Simulation summary

PBEsol predicts that Li2CdSb (Fm-3m) has a ΔEf of -0.41 eV/atom.
MACE-MPA-0 (machine-learned potential) predicts that LaGd3O6 (Pm) has a ΔEf of -3.58 eV/atom.
rev-vdW-DF2 gives Al4TaC4 (P-3m1) (remark: doubtful: it includes the strain energy of another functional's geometry) a ΔEf of -0.26 eV/atom.
PBE gives Ga3P2As (C2221) a ΔEf of -0.39 eV/atom.
PBEsol+D3(BJ) gives Bi2MgSnO6 (P4/mmm) (remark: doubtful: it includes the strain energy of another functional's geometry) a ΔEf of -1.53 eV/atom.
Measurements on FeCl2 (R-3m) find a formation enthalpy of -341.8 kJ/mol, or -1.181 eV/atom (298 K, review of thermochemical data). PBEsol predicts that FeCl2 (R-3m) (remark: doubtful: it includes the strain energy of another functional's geometry) has a ΔEf of -0.75 eV/atom.
PBE predicts that VMo2N3 (P-6m2) has a ΔEf of -0.82 eV/atom.
PET-OMat-S+D3(BJ) (machine-learned potential) gives CuPt-ordered GaP0.5As0.5 (R3m) a ΔEf of -0.34 eV/atom.
PBEsol gives TaNbCo6 (Fm-3m) a ΔEf of -0.21 eV/atom.
rSCAN gives TiMoN (I-4m2) (remark: doubtful: it includes the strain energy of another functional's geometry) a ΔEf of -0.94 eV/atom.
r2SCAN gives ordered W0.5Mo0.5 (Cmmm) a ΔEf of 0.00 eV/atom.
SevenNet-0 (machine-learned potential) predicts that ZnAl2SiO6 (P4/mmm) has a ΔEf of -1.27 eV/atom.